First-principles data

* Ca2EuAsCl3 [P4/mmm]: HSE06 theoretical minimum direct energy gap 1.34 eV
* C13H14N2O [P-1]: HSE06 theoretical minimum direct energy gap 2.71 eV, theoretical fundamental gap including spin–orbit effects 2.59 eV
* BaFe2O4 [P6_322]: HSE06 theoretical minimum direct energy gap 4.81 eV
* Pd2As2O7 [C2/m]: HSE06 theoretical minimum direct energy gap 2.64 eV, theoretical fundamental gap including spin–orbit effects 2.63 eV
* Na2ZnMnO4 [P2/m]: HSE06 theoretical minimum direct energy gap 2.72 eV
* P2SeO7 [Pa-3]: r²SCAN theoretical minimum direct energy gap 3.95 eV
* NaMg2(SeO3)2(OH) [Pnma]: HSE06 theoretical minimum direct energy gap 6.03 eV, theoretical fundamental gap including spin–orbit effects 6.02 eV
* NaI [Fm-3m]: HSE06 theoretical minimum direct energy gap 4.78 eV, theoretical fundamental gap including spin–orbit effects 4.42 eV, theoretical min. direct gap (incl. SOC) 4.42 eV [experimental value: band gap = 5.9 eV (at an uncertain temperature), band gap = 5.9 eV (300 K, Tl-activated scintillator)]
* C3H9IN6O [P-1]: HSE06 theoretical minimum direct energy gap 4.68 eV, theoretical fundamental gap including spin–orbit effects 4.43 eV, theoretical min. direct gap (incl. SOC) 4.47 eV
* Rb2IF7 [C2/c]: HSE06 theoretical minimum direct energy gap 4.96 eV, theoretical fundamental gap including spin–orbit effects 4.77 eV, theoretical min. direct gap (incl. SOC) 4.77 eV
* AgPuF6 [P-31c]: r²SCAN theoretical minimum direct energy gap 0.58 eV, theoretical fundamental gap including spin–orbit effects 0.62 eV
* LaBS3 [Pna21]: HSE06 theoretical minimum direct energy gap 3.49 eV, theoretical fundamental gap including spin–orbit effects 3.46 eV [experimental value: band gap = 2.9 eV (powder, diffuse reflectance), band gap = 3.18 eV]